Calculated properties

| Compound | Space group | System | Theory | Remark | Result | expt. |
|---|---|---|---|---|---|---|
| Hf5In | P-62m | (10-10) surface, 4.7 Å film | BEEF-vdW | doubtful: it includes the strain energy of another functional's geometry | surface energy σ 2.11 J/m² | - |
| CsK2InBr4 | I4/mmm | - | PET-OMAD-S (machine-learned potential) | - | mean atomic volume 38.0 Å³ per atom | - |
| BaCaCdAsBi (100) surface | Cmc21 | d_slab = 9.1 Å | r²SCAN | - | surface energy σ 0.67 J/m² | - |
| BeZnCd2SeTe3 | Cm | - | HSE06 | - | mean Zn–neighbor distance (4 nearest neighbors) 2.631 Å; mean Cd–neighbor distance (4 nearest neighbors) 2.766 Å | - |
| 211 MAX phase V2AlC | - | - | r²SCAN | - | a-axis lattice constant 2.887 Å; lattice parameter c 13.12 Å | a = 2.918 Å (powder, X-ray diffraction) |
| PtPdS4 | P21/c | I substituting for S (next to 2 Pd and 1 S), 3.12% I | HISS | - | theoretical width of the largest electronic gap close to E_F 1.633 eV; theoretical E_LUMO − E_HOMO 1.633 eV; cell spin magnetic moment 1 μB; largest atomic spin magnetic moment 0.494 μB | - |
| Mn3P | Cmcm | - | PBEsol | not the ground state | E_form -0.44 eV per atom | - |
| Li4ZnN2 (11-20) surface | R-3m | d_slab = 7.2 Å | GW (G0W0@PBEsol) | - | theoretical minimum direct band gap 2.696 eV | - |